DFT (r2SCAN) gives VBeB2 (Cmcm) a formation enthalpy of -0.5 eV per atom.

DFT (r2SCAN) predicts that CaMgSi (P6₃/mmc, hexagonal) has a formation enthalpy of -0.4 eV per atom.

DFT (r2SCAN) gives Li2CaTe2 (P-3m1) a formation enthalpy of -1.5 eV per atom.

DFT (r2SCAN) predicts that CrO₆RaSbSr (F4̄3m, cubic) has a formation enthalpy of -2.5 eV per atom.

DFT (r2SCAN) gives L10 FePd (P4/mmm) a formation enthalpy of -0.1 eV per atom.

r2SCAN+U+rVV10 gives CoF₂·2H₂O (Imm2, orthorhombic) a formation enthalpy of -1.5 eV per atom.

r2SCAN+U gives CoF₆Fe (P2₁/c, monoclinic) a formation enthalpy of -2.4 eV per atom.

r2SCAN+U gives Pb2NiMnO6 (R3) a formation enthalpy of -1.3 eV per atom.

DFT (r2SCAN) gives KNaLaTaO5 (P4/nmm) a formation enthalpy of -3.0 eV per atom.

DFT (r2SCAN) gives Al₂Si₂Yb (P3̄m1, trigonal) a formation enthalpy of -0.4 eV per atom.

DFT-PBE gives InSc₆Ti (P6̄m2, hexagonal) a formation enthalpy of -0.1 eV per atom.

DFT (r2SCAN) predicts that Cl₂Pd₃S₄ (C2/m, monoclinic) has a formation enthalpy of -0.4 eV per atom.

Measurements on FeKO2 (Pbca) find a formation enthalpy of -691 kJ/mol (298 K, thermochemical tables). BEEF-vdW predicts that FeKO₂ (Ima2, orthorhombic) has a formation enthalpy of -1.6 eV per atom.

r2SCAN+rVV10 predicts that As₂Sc₂Se₂Zr (C2/m, monoclinic) has a formation enthalpy of -1.6 eV per atom.

r2SCAN+rVV10 gives Cs2NiI6 (Fm-3m) a formation enthalpy of -0.9 eV per atom.

DFT (r2SCAN) predicts that BaHfSiO5 (P-1) has a formation enthalpy of -3.4 eV per atom.

DFT (r2SCAN) predicts that Hg2PBrCl (C2/m) has a formation enthalpy of -0.5 eV per atom.

DFT (r2SCAN) gives Na3VO2F4 (Pc) a formation enthalpy of -2.9 eV per atom.

r2SCAN+rVV10 predicts that BiBr₅CsTl (Ima2, orthorhombic) has a formation enthalpy of -1.2 eV per atom.

DFT-PBE gives AlLi₉ (P4/mmm, tetragonal) a formation enthalpy of 0.0 eV per atom.

r2SCAN+U predicts that Fe2AuF3 (Fmm2) has a formation enthalpy of -1.5 eV per atom.

DFT (r2SCAN) predicts that AcPuO4 (R-3m) has a formation enthalpy of -3.4 eV per atom.

r2SCAN+U+rVV10 predicts that Br₅Mn₄N (P31m, trigonal) has a formation enthalpy of -1.0 eV per atom.

When I2Sr (Pbca) is measured, the formation enthalpy is -135.5 kcal/mol (298 K). r2SCAN+rVV10 predicts that I₂Sr (C2/m, monoclinic) has a formation enthalpy of -1.9 eV per atom.